Crystal & Symmetry & Theory & Remark & Heat of formation [eV/atom] & expt. \\
\hline
BeHgS$_{2}$ & I-42d & r2SCAN+D3(BJ) & doubtful: it includes the strain energy of another functional's geometry & -0.73 & - \\
TaW$_{5}$ & C2/m & BEEF-vdW & doubtful: it includes the strain energy of another functional's geometry & -0.06 & - \\
Cu$_{2}$HPS$_{4}$ & P1 & PET-OMat-S (machine-learned potential) & - & -0.23 & - \\
Fe$_{3}$Ga$_{2}$Ge$_{4}$ & Cmcm & r2SCAN meta-GGA & doubtful & 0.11 & - \\
LaSeCl & Pnma & SevenNet-l3i5 (machine-learned potential) & - & -2.23 & - \\
Cu3Au-type CrPt$_{3}$ & - & DFT (PBEsol) & - & -0.23 & - \\
PdFePt$_{5}$ & Cm & r2SCAN meta-GGA & doubtful: it includes the strain energy of another functional's geometry & -0.14 & - \\
Ba$_{4}$Mg$_{5}$Y & P4/mmm & r2SCAN meta-GGA & - & -0.05 & - \\
SrN6 & Fddd & DFT (PBEsol) & - & -0.27 & formation enthalpy 0.01065 eV/atom (thermochemical measurement) \\
Sc3TiNi3Pd & C2/c & DFT (PBEsol) & - & -0.52 & - \\
Ta$_{2}$TiCr$_{3}$P$_{3}$ & Amm2 & PET-OMat-S (machine-learned potential) & - & -0.80 & - \\
Sc$_{2}$Zr$_{2}$Ti$_{3}$MnP$_{4}$ & Cmm2 & DFT (PBEsol) & - & -1.11 & - \\
ordered Mg$_{0.5}$Cd$_{0.5}$HfBi & Cmcm & LAK & doubtful: it includes the strain energy of another functional's geometry & -0.05 & - \\
PBr$_{5}$ & Pbcm & MS0 & doubtful: it includes the strain energy of another functional's geometry & -0.41 & formation enthalpy -269.9 kJ/mol (298.15 K) \\
Ag$_{3}$Cu$_{7}$ & R-3m & r2SCAN meta-GGA & - & 0.10 & - \\
Y4BiP3S4 & I-42m & DFT (PBEsol) & - & -1.57 & - \\
Au2Cu8Si & C2/m & r2SCAN+SOC & doubtful: it includes the strain energy of another functional's geometry & -0.04 & - \\
NiGa$_{2}$Al & Cmcm & GAM & doubtful: it includes the strain energy of another functional's geometry & -0.28 & - \\
ordered PbS$_{0.5}$Se$_{0.5}$ & Cmmm & r2SCAN meta-GGA & - & -0.68 & - \\
ordered CdAl$_{0.25}$Ga$_{0.75}$BiTe & R3m & r2SCAN meta-GGA & - & -0.27 & - \\
YRu4P2 & P42/mnm & DFT-LDA & doubtful: it includes the strain energy of another functional's geometry & -0.75 & - \\
LaCuIn & P-62m & r2SCAN+SOC & doubtful: it includes the strain energy of another functional's geometry & -0.46 & - \\
MgLaCu$_{2}$Ga$_{2}$ & P-3m1 & DFT (PBEsol) & - & -0.38 & - \\
TaMoS$_{2}$Se$_{2}$ & P2/m & rev-vdW-DF2 & - & -0.92 & - \\